Simulation summary

[PBE+D3] (010) Ge₇C surface (Cm, no. 8), film thickness 7.6 Å (remark: doubtful: the gap is so narrow that the bands may be crossed or inverted): calculated band gap = 0.08 eV
[PBE+D3(BJ)] Bi2Te3 (R-3m), sheet, 3 layers: calculated band gap = 0.47 eV [experimental value: Bi2Te3 (R-3m): band gap 0.1 eV (film, 2 layers, Scanning tunnelling spectroscopy)]
[PBE0@PBE] (010) CaZnF₄ surface (Cmmm, no. 65), film thickness 10.6 Å: calculated band gap = 7.63 eV
[rev-vdW-DF2] ordered Sn₀.₅Ge₀.₅Se (Pmc2₁, no. 26), 2D sheet, 3 layers thick: calculated band gap = 0.48 eV
[HSE06] (100) Y₂O₂Te surface (I4/mmm, no. 139), film thickness 3.9 Å: calculated band gap = 2.03 eV
[PBE] (110) zinc-blende CdS surface (F4̄3m, no. 216), film thickness 12.5 Å: calculated band gap = 1.48 eV [experimental value: bulk CdS (cubic, F-43m): band gap 2.5 eV (direct)]
[RPBE] Zr, (111)-cut slab, approximately 10 Å thick, with Ti on the outermost Zr sites: calculated band gap = 0.00 eV
[PBE] ordered Si₀.₅Ge₀.₅ (P3̄m1, no. 164) (remark: doubtful: the gap is so narrow that the bands may be crossed or inverted): calculated band gap = 0.03 eV [experimental value: Si0.5Ge0.5 (alloy, amorphous): optical gap 1.43 eV (film, hydrogenated a-Si,Ge:H, about 50 at.% Ge, magnetron sputtered, Tauc plot)]
[PBEsol] ordered CuIn₀.₅Al₀.₅O₂ (P3̄m1, no. 164): calculated band gap = 0.68 eV
[PBEsol] Ca2P (R-3m), (11-20) surface, 6.2 Å film: calculated band gap = 0.00 eV
[PBEsol] Cs4Sn3PbBr12 (Im-3m): calculated band gap = 0.45 eV
[PBE] BiAlO₃ (I4/mcm, no. 140): calculated band gap = 1.55 eV
[HSE03] BaSbO₂Cl (Cmcm, no. 63): calculated band gap = 3.82 eV
[PBE+D3] ordered InSe₀.₅S₀.₅ (P6₃mc, no. 186), 2D sheet, 3 layers thick: calculated band gap = 0.90 eV
[revPBE] (100) Al₃PAs₂ surface (I4̄m2, no. 119), film thickness 8.0 Å: calculated band gap = 1.25 eV
[HSE06] (110) half-Heusler ScPdSb surface, film thickness 8.9 Å: calculated band gap = 0.45 eV [experimental value: bulk ScPdSb (F-43m): band gap 0.23 eV]